Simulation summary

tetragonal Ba1 La1 Mn2 O6 (space group P4/mmm, tetragonal), spins ferromagnetic by DFT (PBE) → net moment 0.70 μB/atom; vs observed: Ba1 La1 Mn2 O6 (A-site ordered perovskite, tetragonal, P4/mmm): saturation moment per atom 0.6 μB (in 5 T field, magnetization)
orthorhombic Cd3 Mn1 Se1 Te3 (space group Amm2, orthorhombic), at 4 GPa by hybrid DFT (HSE06) → net moment 0.62 μB/atom
MnS (space group P63/mmc) by LDA (VWN) → net moment 0.00 μB/atom
cubic perovskite RbMnF$_{3}$, +3% uniaxial strain along [110], other dimensions held by DFT (r2SCAN) → net moment 0.00 μB/atom
CoPtCu (space group P3m1), +1.6% biaxial strain in the (0001) plane by DFT (PBE) → net moment 0.64 μB/atom
Cr1 Ge1 Te3, nanosheet, +2.4% biaxial strain in its plane by TPSS → net moment 0.60 μB/atom
rhombohedral Fe1 Ni1 (space group R$\bar{3}$m, rhombohedral) by DFT (PBEsol) → net moment 1.59 μB/atom; vs observed: Fe0.5Ni0.5 (alloy, Fm-3m): saturation moment per atom 1.56 μB (single crystal, 300 K, disordered, volume magnetization)
rhombohedral Cu1 F4 Ga1 (space group R$\bar{3}$m, rhombohedral) by DFT (PBE) → net moment 0.01 μB/atom
orthorhombic Ag2 F7 Fe1 Ni1 (space group Imma, orthorhombic) by DFT (r2SCAN) → net moment 0.27 μB/atom; vs observed: saturation moment per atom 0.191 μB (spontaneous moment, extrapolated to 0 K, magnetisation)
monoclinic Cd1 Mn5 Se6 (space group C2/m, monoclinic), on the lattice of CdMn5Te6 by DFT (PBE) → net moment 1.87 μB/atom
orthorhombic Cr1 H2 Sc1 (space group Pmmm, orthorhombic), +1% uniaxial strain along [001] by DFT (PBEsol) → net moment 0.54 μB/atom
cubic F6 Mn1 Na2 (space group Fm$\bar{3}$m, cubic) by LDA+U → net moment 0.33 μB/atom
rhombohedral Fe2 Ge1 Mn1 (space group R$\bar{3}$m, rhombohedral), +3% biaxial strain in the (0001) plane by DFT (PBE) (remark: doubtful) → net moment 0.00 μB/atom; vs observed: unstrained Fe2 Ge1 Mn1 (alloy, P63/mmc): saturation moment per atom 1.375 μB (saturation magnetization)
orthorhombic Cu1 Fe1 Re2 (space group Pmm2, orthorhombic), -1.2% uniaxial strain along [001] by vdW-DF-cx → net moment 0.35 μB/atom
Hf1 Te4 V1, nanosheet by DFT (PBEsol) → net moment 0.24 μB/atom
trigonal Mn1 P2 V1 (space group P$\bar{3}$m1, trigonal) by PW91 → net moment 0.38 μB/atom
orthorhombic Cd1 Cu1 O4 Pb2 (space group Pmm2, orthorhombic), at 6 GPa by PBE+rVV10L → net moment 0.00 μB/atom
tetragonal Fe1 Mn1 Pd6 (space group P4/mmm, tetragonal) by PW91 → net moment 1.10 μB/atom
ThCr2Si2-type LaCo$_{2}$P$_{2}$ by DFT (PBE) → net moment 0.19 μB/atom; vs observed: saturation moment per atom 0.16 μB
triclinic Fe1 La5 O16 Os3 (space group P$\bar{1}$, triclinic) by DFT (r2SCAN) → net moment 0.05 μB/atom
rhombohedral Mn1 Ni1 S2 (space group R$\bar{3}$m, rhombohedral) by vdW-DF-cx → net moment 0.76 μB/atom
tetragonal Co2 Pd1 (space group I4/mmm, tetragonal) by r²SCAN+rVV10 → net moment 1.38 μB/atom
tetragonal As1 Cs1 Fe2 Si1 (space group I4mm, tetragonal), spins alternating (110) planes by optB88-vdW → net moment 0.00 μB/atom
tetragonal Br5 Co1 Cs3 (space group I4/mcm, tetragonal) by PBE+U → net moment 0.33 μB/atom
tetragonal Al2 La3 Mn1 O9 (space group P4/mmm, tetragonal) by DFT (PBE) → net moment 0.25 μB/atom
spiroffite-type Co$_{2}$Te$_{3}$O$_{8}$ by DFT (r2SCAN) → net moment 0.00 μB/atom
tetragonal Al1 La2 Mn1 O6 (space group P4/mmm, tetragonal) by HSEsol (remark: doubtful) → net moment 0.40 μB/atom
orthorhombic Cd2 Co3 N2 Ni3 (space group Pmmm, orthorhombic), +1.5% uniaxial strain along [100] by DFT (PBEsol) → net moment 0.33 μB/atom
CoPd5Br2, sheet by DFT (r2SCAN) → net moment 0.56 μB/atom
rhombohedral Fe3 Li2 Nb1 O8 (space group R$\bar{3}$m, rhombohedral) by WC (remark: not the ground state) → net moment 1.02 μB/atom
Cl2 Co1, nanosheet by RPBE → net moment 1.00 μB/atom
Fe1 I4 Li1, nanosheet by PW91 → net moment 0.00 μB/atom